[HSE06] CaZnSi7P2 (P21/m): net magnetic moment = 0.00 μB per atom
[HSE06] GdBiFe2O6 (Pmn21) (remark: the magnetic order is undecided): net magnetic moment = 0.00 μB per atom
[r2SCAN with the gap of HSE06, with independent particles] SrMg2N2 (P-3m1): film's extinction coefficient k at 193 nm = 1.26, film's refractive index n at 193 nm = 2.31
[a search for other structures (r2SCAN, from learned potentials' guesses)] BaCdPbP2 (R-3m): height above the crystal of the lowest other structure that a search finds = 57 meV per atom
[r2SCAN] Ti3TaIn2 (P4/mmm): theoretical band gap = 0.00 eV
[r2SCAN+rVV10] Sn4SiTe5 (R3m): formation energy = -0.16 eV per atom
[r2SCAN+U] AgNiVO4 (Pnma): theoretical least direct gap = 2.45 eV
[r2SCAN+U] CaMnAlF7 (101) surface (P2/m): surface energy = 0.58 J/m²
[LDA] Li2BaGa2O2N2 (P42/m): shear modulus = 71 GPa, Young's modulus = 176 GPa
[r2SCAN] TaNb (Pm-3m): density = 12.62 g/cm³, energy above competing phases = 13 meV/atom, cohesive energy = 7.14 eV/atom, states at Fermi level = 1.35 per eV per atom
[r2SCAN+rVV10] Ca2(O2)Cl2 (C2/m): formation energy = -2.49 eV per atom
[r2SCAN] RuAl3 (P42/mnm): net magnetic moment = 0.00 μB per atom
[r2SCAN] vaterite LuBO3 (C2/c): volume = 10.4 Å³ per atom [experiment: LuBO3 (R-3c): volume = 11.31 Å³/atom (diffraction)]
[HSE06] ZnTiO3 (Ima2): theoretical least direct gap = 3.44 eV [experiment: ZnTiO3 (R-3): band gap = 3.06 eV]
[r2SCAN+rVV10] AcTa2O6 (P4/mmm): shear modulus = 70 GPa, Young's modulus = 189 GPa
[HSE06] Sr3LaBi3 (P213): theoretical least direct gap = 1.11 eV
[vdW-DF-cx] In2Sn2Te3 (R-3m): density = 6.47 g/cm³, energy above competing phases = 7 meV/atom, states at Fermi level = 0.07 per eV per atom
[r2SCAN] Ni6SiO8 (110) surface (Fm-3m): surface energy = 1.67 J/m²
[PBEsol] Nb2CH (P3m1): resistivity at 300 K = 9.6 μΩ cm
[r2SCAN] Na5As3 (P4/mmm): volume = 21.4 Å³ per atom
[r2SCAN] ScMg8N2 (P-3m1): formation energy = -0.57 eV per atom
[r2SCAN] Mo5Ru3Al2 (P4/mmm): density = 9.52 g/cm³, energy above competing phases = 53 meV/atom, cohesive energy = 5.71 eV/atom, states at Fermi level = 0.41 per eV per atom
[r2SCAN] LaAgRu4O12 (C2/m): bulk modulus = 110 GPa
[Boltzmann equation in the hybrid HSE06] CuZnO2 (P-4m2), temperature: 300 (remark: without scattering by spins): mean lattice thermal conductivity at 300 K by the Boltzmann equation in HSE06 = 19.15 W/(m K), lattice thermal conductivity in its worst direction at 300 K by the Boltzmann equation in HSE06 = 15.63 W/(m K), ratio of the best direction's lattice thermal conductivity to the worst's at 300 K by the Boltzmann equation in HSE06 = 1.34
[PBEsol] AcNiGe2Si (I4mm): resistivity at 300 K of a square wire 8 nm wide = 22.7 μΩ cm
[HSE06] CaMg2N2 (P-3m1): net magnetic moment = 0.00 μB per atom
[r2SCAN+U] Li2CuTiO4 (C2/m): net magnetic moment = 0.00 μB per atom
[r2SCAN] CaY4PtAu9 (I4mm): bulk modulus = 100 GPa
[r2SCAN] Fe13Si3 (Pm-3m): formation energy = -0.15 eV per atom
[r2SCANh] YAuO2 (R-3m): formation energy = -2.46 eV per atom
[r2SCAN] CaLaO2 (I41/amd): contrast of the reflectance between polarisations at 633 nm = 11 points, mean ε2 of the transitions between bands from 800 to 2500 nm = 3.8, mean absorption of a small sphere in water from 700 to 1350 nm = 11.8 μm² per μm³, mean absorption of a small sphere in water from 400 to 700 nm = 47.9 μm² per μm³
[HSE06] BeSiPON3 (P21/m): theoretical band gap = 4.74 eV